DFT results

BN [F-43m], -1% biaxial strain in the (111) plane
functional: DFT (r2SCAN)
volume: 5.8 Å³/atom
expt.: unstrained BN (F-43m): volume = 5.91 Å³/atom (diffraction)

Ta3NbRh4In2 [Amm2]
functional: PET-OMAD-S (machine-learned potential)
volume: 16.6 Å³/atom

PtZrGe [P63mc]
functional: DFT (PBEsol)
volume: 17.5 Å³/atom
expt.: PtZrGe (Pnma): volume = 16.91 Å³/atom (295 K, diffraction)

Al3GaP2AsSb [Pmm2]
functional: SCAN
volume: 23.0 Å³/atom

LaAuAl3 [I4mm]
functional: r2SCAN+rVV10
volume: 20.7 Å³/atom

Ag2CdGeSeTe3 [Cm]
functional: optB88-vdW
volume: 32.1 Å³/atom

TiW2 [Cmmm]
functional: DFT (PBEsol)
volume: 15.5 Å³/atom

Cu2NbTaLa [I-4m2]
functional: optB88-vdW
volume: 19.7 Å³/atom